{"compound": "rock salt tantalum monocarbide", "system": "P = 3 GPa", "method": "PBEsol", "lattice constant a [Å]": 4.431, "density [g/cm³]": 14.73, "mean distance to the nearest neighbour [Å]": 2.215, "mean distance from the Ta site to its 6 nearest neighbours [Å]": 2.215, "observed": "TaC (NaCl type, Fm-3m) at ambient pressure: a = 4.454 Å (powder, 300 K, X-ray diffraction); TaC (face-centred cubic, Fm-3m) at ambient pressure: density = 14.3 g/cm³"}
{"compound": "WMoN2", "space_group": "P-3m1", "system": "+1% biaxial strain in the (11-20) plane", "method": "PBEsol", "lattice constant a [Å]": 2.845, "lattice constant c [Å]": 5.745, "density [g/cm³]": 12.80, "mean distance to the nearest neighbour [Å]": 2.174, "shortest distance from W to its first shell of neighbours [Å]": 2.172, "longest distance from W to its first shell of neighbours [Å]": 2.175}
{"compound": "hexagonal molybdenum mononitride (MoN)", "space_group": "P63/mmc", "system": "ε_biax = -1% in the (0001) plane", "method": "PBE", "lattice constant a [Å]": 2.827, "lattice constant c [Å]": 11.45, "density [g/cm³]": 9.217, "mean distance to the nearest neighbour [Å]": 2.155, "shortest distance from Mo to its first shell of neighbours [Å]": 2.139, "longest distance from Mo to its first shell of neighbours [Å]": 2.204, "observed": "unstrained MoN (hexagonal): density = 9.18 g/cm³ (theoretical (full) density)"}
{"compound": "YNbO4", "space_group": "P2/c", "system": "+1.6% biaxial strain in the (001) plane", "method": "PBEsol", "lattice constant a [Å]": 5.173, "lattice constant b [Å]": 5.482, "lattice constant c [Å]": 5.227, "density [g/cm³]": 5.544, "mean distance to the nearest neighbour [Å]": 1.973, "shortest distance from Y to its first shell of neighbours [Å]": 2.283, "observed": "unstrained YNbO4 (β-fergusonite, C2/c): density = 5.57 g/cm³ (calculated from cell)"}
{"compound": "cubic Ni3Fe4YO12", "space_group": "Im-3", "method": "PBE+U", "lattice constant a [Å]": 7.460}
{"compound": "HfZrCl8", "space_group": "P2", "system": "+1% biaxial strain in the (001) plane", "method": "PBE+D3(BJ)", "lattice constant a [Å]": 6.255, "lattice constant b [Å]": 7.468, "lattice constant c [Å]": 6.309, "density [g/cm³]": 3.297, "mean distance to the nearest neighbour [Å]": 2.388, "shortest distance from Zr to its first shell of neighbours [Å]": 2.324}
{"compound": "orthorhombic Zr3HfO8", "space_group": "Pmm2", "system": "-1.2% uniaxial deformation along [001]", "method": "PBEsol", "lattice constant a [Å]": 3.583, "lattice constant b [Å]": 7.165, "lattice constant c [Å]": 5.102, "density [g/cm³]": 7.354, "mean distance to the nearest neighbour [Å]": 2.075, "shortest distance from O to its first shell of neighbours [Å]": 2.067}
{"compound": "hexagonal Ba4OBr6", "space_group": "P63mc", "system": "-2.25% uniaxial deformation along [0001]", "method": "PBE", "lattice constant a [Å]": 10.58, "lattice constant c [Å]": 7.895, "density [g/cm³]": 4.535, "mean distance to the nearest neighbour [Å]": 2.983, "shortest distance from O to its first shell of neighbours [Å]": 2.546, "longest distance from O to its first shell of neighbours [Å]": 2.577, "observed": "unstrained Ba4OBr6 (P63mc): a = 10.301 Å (single crystal, 173 K, single-crystal X-ray diffraction)"}
{"compound": "orthorhombic Al4PAs3", "space_group": "Pmm2", "system": "ε_biax = -1.6% in the (001) plane", "method": "PBEsol", "lattice constant a [Å]": 3.921, "lattice constant b [Å]": 7.844, "lattice constant c [Å]": 5.712, "density [g/cm³]": 3.437, "mean distance to the nearest neighbour [Å]": 2.406, "shortest distance from P to its first shell of neighbours [Å]": 2.371}
{"compound": "SnSi3", "space_group": "Fmm2", "method": "PBEsol", "lattice constant a [Å]": 4.016, "lattice constant b [Å]": 9.617, "lattice constant c [Å]": 10.17, "density [g/cm³]": 3.433, "mean distance to the nearest neighbour [Å]": 2.415, "shortest distance from Sn to its first shell of neighbours [Å]": 2.549}
{"compound": "monoclinic Al6AgTiMo", "space_group": "P2", "system": "P = 7.5 GPa", "method": "PBE", "lattice constant a [Å]": 4.828, "lattice constant b [Å]": 6.761, "lattice constant c [Å]": 4.841, "density [g/cm³]": 4.981, "mean distance to the nearest neighbour [Å]": 2.619}
{"compound": "Ru11Mo", "space_group": "Pmm2", "system": "+2% uniaxial strain along [100]", "method": "PBE", "lattice constant a [Å]": 2.785, "lattice constant b [Å]": 12.88, "lattice constant c [Å]": 4.703, "density [g/cm³]": 11.88, "mean distance to the nearest neighbour [Å]": 2.657, "shortest distance from Ru to its first shell of neighbours [Å]": 2.646}
{"compound": "HfCrN", "space_group": "Cmmm", "method": "PBE", "lattice constant a [Å]": 6.457, "lattice constant b [Å]": 7.708, "lattice constant c [Å]": 3.017, "density [g/cm³]": 10.82, "mean distance to the nearest neighbour [Å]": 2.050, "shortest distance from Hf to its first shell of neighbours [Å]": 2.220}
{"compound": "rhombohedral barium titanium oxide", "space_group": "R3m", "method": "PBE", "lattice constant a [Å]": 5.725, "lattice constant c [Å]": 7.062, "density [g/cm³]": 5.794, "mean distance to the nearest neighbour [Å]": 2.058, "shortest distance from Ba to its first shell of neighbours [Å]": 2.787, "longest distance from Ba to its first shell of neighbours [Å]": 2.970, "observed": "a = 5.656, c = 6.951 Å (rhombohedral, hexagonal axes); BaTiO3 (phase not stated): density = 6.017 g/cm³ (annealed commercial powder, X-ray diffraction)"}
{"compound": "trigonal Al4GaInN6", "space_group": "P3m1", "system": "ε_biax = +0.75% in the (0001) plane", "method": "PBEsol", "lattice constant a [Å]": 3.209, "lattice constant c [Å]": 15.50, "density [g/cm³]": 4.522, "mean distance to the nearest neighbour [Å]": 1.918, "shortest distance from N to its first shell of neighbours [Å]": 1.876, "longest distance from N to its first shell of neighbours [Å]": 2.065}
{"compound": "rhombohedral AlBNAs", "space_group": "R3m", "system": "ε_biax = -1.5% in the (10-10) plane", "method": "PBEsol", "lattice constant a [Å]": 3.252, "lattice constant c [Å]": 16.01, "density [g/cm³]": 4.351, "mean distance to the nearest neighbour [Å]": 1.778, "shortest distance from B to its first shell of neighbours [Å]": 1.572, "longest distance from B to its first shell of neighbours [Å]": 1.572}
{"compound": "rock salt lithium chloride", "method": "PBEsol", "lattice constant a [Å]": 5.061, "density [g/cm³]": 2.172, "mean distance to the nearest neighbour [Å]": 2.530, "shortest distance from Cl to its first shell of neighbours [Å]": 2.530, "longest distance from Cl to its first shell of neighbours [Å]": 2.530, "observed": "a = 5.14 Å (300 K), density = 2.068 g/cm³ (rock-salt, 298 K)"}
{"compound": "monoclinic Sn4LiNaAs4", "space_group": "P2/m", "method": "r²SCAN", "lattice constant a [Å]": 6.970, "lattice constant b [Å]": 3.997, "lattice constant c [Å]": 9.228, "density [g/cm³]": 5.344, "mean distance to the nearest neighbour [Å]": 2.741, "β of the conventional cell [°]": 103.5}
{"compound": "trigonal CrMnCuF6", "space_group": "P-31c", "method": "PBE+U", "lattice constant a [Å]": 5.342, "lattice constant c [Å]": 9.324}
{"compound": "Fe7O8", "space_group": "R-3m", "system": "-3% uniaxial strain along [0001]", "method": "PBEsol", "lattice constant a [Å]": 5.916, "lattice constant c [Å]": 14.53, "density [g/cm³]": 5.872, "longest distance from Fe to its first shell of neighbours [Å]": 2.106, "mean transverse strain [%]": 1.242}
{"compound": "SnGeC14", "space_group": "P-4m2", "system": "at 8 GPa", "method": "PBE", "lattice constant a [Å]": 5.528, "lattice constant c [Å]": 3.914, "density [g/cm³]": 4.991, "mean distance to the nearest neighbour [Å]": 1.659, "shortest distance from Sn to its first shell of neighbours [Å]": 1.934, "longest distance from Sn to its first shell of neighbours [Å]": 1.934}
{"compound": "orthorhombic barium dichloride (BaCl2)", "space_group": "Pnma", "system": "ε_biax = -1.2% in the (001) plane", "method": "PBEsol", "lattice constant a [Å]": 7.668, "lattice constant b [Å]": 4.619, "lattice constant c [Å]": 9.425, "density [g/cm³]": 4.143, "mean distance to the nearest neighbour [Å]": 3.082, "shortest distance from Ba to its first shell of neighbours [Å]": 3.032, "observed": "BaCl2 (Pnma): a = 7.878, b = 4.731, c = 9.415 Å (diffraction, on the paper's own axes); unstrained BaCl2 (Pnma): density = 3.9 g/cm³ (298 K)"}
{"compound": "RbCdGeAs2", "space_group": "P-1", "system": "-1.2% uniaxial strain along [100]", "method": "PBE", "lattice constant a [Å]": 8.418, "lattice constant b [Å]": 8.713, "lattice constant c [Å]": 8.923, "density [g/cm³]": 4.787, "mean distance to the nearest neighbour [Å]": 2.724, "shortest distance from Cd to its first shell of neighbours [Å]": 2.673, "observed": "RbCdGeAs2 (P-1): a = 8.269, b = 8.452, c = 8.735 Å (single crystal, 173 K, single-crystal X-ray diffraction, on the paper's own axes)"}
{"compound": "HfMoN2", "space_group": "P3m1", "method": "PBEsol", "lattice constant a [Å]": 2.938, "lattice constant c [Å]": 17.17, "density [g/cm³]": 11.74, "mean distance to the nearest neighbour [Å]": 2.210, "shortest distance from Mo to its first shell of neighbours [Å]": 2.186, "longest distance from Mo to its first shell of neighbours [Å]": 2.198}
{"compound": "monoclinic Ge8Se3Te5", "space_group": "Cm", "system": "ε_biax = +1.5% in the (001) plane", "method": "r²SCAN", "lattice constant a [Å]": 7.801, "lattice constant b [Å]": 4.161, "lattice constant c [Å]": 26.47, "density [g/cm³]": 5.634, "mean distance to the nearest neighbour [Å]": 2.707, "shortest distance from Se to its first shell of neighbours [Å]": 2.578}
{"compound": "tetragonal lanthanum aluminum oxide (LaAlO3)", "space_group": "I4/mcm", "system": "+3% uniaxial deformation along [001]", "method": "PBE", "lattice constant a [Å]": 5.343, "lattice constant c [Å]": 7.902, "density [g/cm³]": 6.299, "mean distance to the nearest neighbour [Å]": 2.050, "shortest distance from Al to its first shell of neighbours [Å]": 1.909, "longest distance from Al to its first shell of neighbours [Å]": 1.975, "observed": "unstrained LaAlO3 (perovskite, R-3c): density = 6.532 g/cm³ (from unit-cell volume)"}
{"compound": "Ta2WMo2C5", "space_group": "P3m1", "system": "+3% biaxial strain in the (0001) plane", "method": "PBEsol", "lattice constant a [Å]": 3.030, "lattice constant c [Å]": 14.03, "density [g/cm³]": 11.88, "mean distance to the nearest neighbour [Å]": 2.223, "shortest distance from C to its first shell of neighbours [Å]": 2.196, "longest distance from C to its first shell of neighbours [Å]": 2.302}
{"compound": "monoclinic PbSn2Si5", "space_group": "Pm", "system": "ε_biax = +2.4% in the (001) plane", "method": "PBE", "lattice constant a [Å]": 6.121, "lattice constant b [Å]": 4.302, "lattice constant c [Å]": 8.290, "density [g/cm³]": 4.450, "mean distance to the nearest neighbour [Å]": 2.485, "shortest distance from Pb to its first shell of neighbours [Å]": 2.687}
{"compound": "monoclinic lutetium orthosilicate (Lu2SiO5)", "space_group": "P21/c", "system": "ε_biax = -2.25% in the (001) plane", "method": "PBE", "lattice constant a [Å]": 8.923, "lattice constant b [Å]": 6.448, "lattice constant c [Å]": 6.833, "density [g/cm³]": 7.793, "mean distance to the nearest neighbour [Å]": 1.837, "shortest distance from Si to its first shell of neighbours [Å]": 1.623, "observed": "Lu2SiO5 (P21/c): a = 8.987, b = 6.706, c = 6.595 Å (X-ray diffraction, on the paper's own axes); unstrained Lu2SiO5 (C2/c): density = 7.4 g/cm³ (298 K, Ce-activated)"}
{"compound": "orthorhombic TaZrHf2O8", "space_group": "Pmm2", "system": "ε_biax = -0.5% in the (001) plane", "method": "PBE", "lattice constant a [Å]": 3.575, "lattice constant b [Å]": 3.579, "lattice constant c [Å]": 10.40, "density [g/cm³]": 9.448, "mean distance to the nearest neighbour [Å]": 2.060, "shortest distance from Ta to its first shell of neighbours [Å]": 2.039}
{"compound": "WMoRhCo", "space_group": "Pmmm", "system": "at 7.5 GPa", "method": "PBE", "lattice constant a [Å]": 3.812, "lattice constant b [Å]": 3.786, "lattice constant c [Å]": 3.777, "density [g/cm³]": 13.45, "mean distance to the nearest neighbour [Å]": 2.674, "mean distance from the W site to its 12 nearest neighbours [Å]": 2.681}
{"compound": "trigonal GeSi3O8", "space_group": "P3m1", "method": "PBEsol", "lattice constant a [Å]": 5.340, "lattice constant c [Å]": 8.743, "density [g/cm³]": 2.191, "mean distance to the nearest neighbour [Å]": 1.617}